Computed values

PBEsol run on rhombohedral Hf2Zr3Rh (space group R-3m, no. 166) finished: resistivity times mean free path, ρλ (in the basal plane) = 15.69 10⁻¹⁶ Ω m², resistivity times mean free path, ρλ (along c) = 10.05 10⁻¹⁶ Ω m², Poisson's ratio (Hill average) = 0.323, longitudinal speed of sound in a polycrystal = 4.371 km/s, transverse speed of sound in a polycrystal = 2.235 km/s, elastic Debye temperature = 271.8 K
DD-RSH-CAM run on tetragonal ordered Rb0.5K0.5LiSe (space group P4mm, no. 99) finished: computed smallest direct gap = 4.415 eV
PBEsol run on orthorhombic In2O3 (space group Pbcn, no. 60), +3% (010) biaxial strain finished: computed band gap = 0.67 eV [experimental value: unstrained In2O3 (bixbyite, Ia-3): band gap 2.9 eV (direct)]
r2SCAN+D4 run on hexagonal BaTe (space group P63/mmc, no. 194), under 1.5 GPa pressure finished: volume = 42.1 Å³ per atom [experimental value: BaTe (Fm-3m) at ambient pressure: volume 42.62 Å³/atom (diffraction)]
BEEF-vdW run on Pd5InSb (space group P4/mmm) finished: computed band gap = 0.00 eV
r2SCAN run on TiVW (space group P3m1) finished: computed band gap = 0.00 eV
PBEsol run on orthorhombic ordered AlAs0.75Sb0.25 (space group Amm2, no. 38) (remark: doubtful) finished: static dielectric constant = 12.2
HSE06 run on Cu2NiSiO4 (space group P2/m), -1.6% uniaxial strain along [001] (remark: without LO-TO splitting) finished: highest zone-center phonon frequency = 820 cm⁻¹